DFT results

Compound & Symmetry & Case & Theory & Remark & Result & measured \\
\hline
scandium lanthanum silicide (ScLaSi2) & Amm2 & - & BLYP & - & mean atomic volume 23.5 Å^3/atom & - \\
hexagonal-diamond Ge & P6_3/mmc & uniaxial [1-100] strain of +2% & optB88-vdW & - & energy relative to the unstrained structure 3.083 meV atom⁻¹; uniaxial stress (tension positive) 2.096 GPa & - \\
SrCaNCl & R3m & - & DFT-PBEsol & doubtful: two programs disagree under PBEsol & signed birefringence (n_ε − n_ω) -0.095 & - \\
Si2Te5 & C2/m & - & DFT-r2SCAN & - & calculated band gap 0.00 eV & - \\
Nb & Fddd & at a pressure of 3 GPa & MEAM (force field) & doubtful: it relaxed to a cell whose proportions differ from the given one's by over 8% & mean atomic volume 17.7 Å^3/atom & Nb (Im-3m) at ambient pressure: volume = 18.07 Å³/atom (diffraction) \\
Pd3Te2 & R32 & - & MS-B86bl & - & mean atomic volume 21.1 Å^3/atom & - \\
Cu2CdSnSe2Te2 & Fmm2 & - & DFT-HSE06 & doubtful & calculated minimum vertical band gap 0.528 eV & - \\
V-Pt-Ga compound VPtGa & P-62m & - & LAK & - & calculated band gap 0.00 eV & - \\
Y-Ni-Ag compound Y2NiAg & Amm2 & +4.5% shear, axes [001] and [100] & DFT-r2SCAN & without LO-TO splitting & maximum zone-center phonon frequency (no LO-TO splitting) 186 cm^-1 & - \\
NbBS & R-3m & on the lattice of NbBSe & r2SCAN+D3(BJ) & - & minimum optical phonon frequency ω_min at the Γ point (imaginary modes negative) 133.1 cm^-1 & - \\
orthorhombic BaSi2 & - & +1.6% biaxial (010) strain at constant perpendicular cell length & DFT-r2SCAN & doubtful & static dielectric constant 17.7 & - \\
Zr4N4At3Br & Fmm2 & - & HSE06+D3(BJ) & - & E_f -1.68 eV atom⁻¹ & - \\
InBN2 & P-4m2 & - & PBEsol+D3 & - & mean atomic volume 9.8 Å^3/atom & - \\
KNaMgSiS4 & I222 & - & DFT-PBEsol & - & relative permittivity ε_r (electronic contribution, averaged over directions) 4.467; directionally averaged long-wavelength refractive index 2.114 & - \\
W-Mn-Ru compound W2MnRu & Fm-3m & - & HSE12 & doubtful: the cell isn't fully relaxed & calculated band gap 0.00 eV & - \\
monoclinic wolframite ScNbO4 & - & +3% biaxial (001) strain at constant perpendicular cell length & DFT-PBEsol & - & minimum optical phonon frequency ω_min at the Γ point (imaginary modes negative) 114.2 cm^-1; relative permittivity ε_r (electronic contribution, averaged over directions) 5.440; directionally averaged long-wavelength refractive index 2.332 & - \\
Zr-Ag-Al compound ZrAgAl & I4mm & - & DFT-r2SCAN & - & average DOS within approximately ±0.2 eV of the Fermi level 0.432 states/eV per atom; mean carrier speed at the Fermi energy 4.903 10⁵ m/s; free-carrier plasma energy averaged over all directions 4.201 eV; intraband plasma energy for polarisation parallel to the basal plane 4.395 eV; c-axis Drude plasma frequency 3.784 eV; direction-averaged resistivity scaling figure of merit (ρ_0λ) 16.05 10⁻¹⁶ Ω m² & - \\
barium platinum tin silicide (BaPtSn2Si) & I4mm & - & SevenNet-0 (machine-learned potential) & - & incompressibility 75 GPa & - \\
barium iridium oxide (Ba2IrO4) & I4/mmm & - & PET-OMat-S (machine-learned potential) & - & mean atomic volume 15.9 Å^3/atom & - \\
ordered Zn0.5Cd0.5At2 & P222_1 & +1.8% shear, axes [010] and [001] & DFT (LDA) & doubtful: it relaxed to a cell whose proportions differ from the given one's by over 8% & calculated band gap 1.43 eV & - \\
GaAl5P5As & Cm & +1% (001) biaxial strain & SCAN+rVV10 & - & energy relative to the unstrained structure 2.493 meV atom⁻¹; average of the two in-plane principal stresses (tension taken as positive) 1.866 GPa & - \\
Li2BiIO6 & Fm-3m & - & MACE-MPA-0 (machine-learned potential) & - & minimum optical phonon frequency ω_min at the Γ point (imaginary modes negative) -226.6 cm^-1 & - \\
TiCu2 & P6/mmm & - & DFT-HSE06 & doubtful: it includes the strain energy of another functional's geometry & E_f -0.03 eV atom⁻¹ & - \\
silver lead tin chloride (Ag2PbSnCl6) & R3 & - & DFT-PBEsol & - & relative permittivity ε_r (electronic contribution, averaged over directions) 4.697; directionally averaged long-wavelength refractive index 2.167; signed birefringence (n_ε − n_ω) -0.058 & - \\
Zn5Se3STe & Cm & - & DFT-r2SCAN & - & a 20.95 angstrom; unit-cell edge length b 4.035 angstrom; c 5.686 angstrom; volumetric mass density 5.192 g/cm³; mean nearest-neighbor separation 2.426 angstrom; conventional unit-cell parameter β 105.7 ° & - \\
CdTiN2 & R-3m & - & MACE-MPA-0 (machine-learned potential) & - & elastic stiffness coefficient c44 7.83 GPa; polycrystalline Poisson's ratio ν (Hill average) 0.407 & - \\
W2TiSi2C5 & P3m1 & - & WC & - & average DOS within approximately ±0.2 eV of the Fermi level 0.495 states/eV per atom & - \\
Nb-Cd compound NbCd3 & Pm-3m & - & DFT-HSE06 & - & mean atomic volume 19.6 Å^3/atom & volume = 18.72 Å³/atom (diffraction) \\
B1 BaO & - & - & DFT-r2SCAN & - & calculated minimum vertical band gap 2.371 eV & smallest direct gap = 3.98 eV (NaCl type, single crystal, 2 K, direct gap at X point) \\
Ti-Nb-Al compound Ti2NbAl3 & Cmmm & - & DFT-r2SCAN & - & average DOS within approximately ±0.2 eV of the Fermi level 0.615 states/eV per atom & - \\
palladium platinum hydride (PdPtH6) & R-3 & +1.6% (10-10) biaxial strain & DFT-HSE06 & - & mean atomic volume 8.9 Å^3/atom & - \\
TiTe2S & P2_1/m & - & r2SCAN+D3(BJ) & - & mean atomic volume 23.8 Å^3/atom & - \\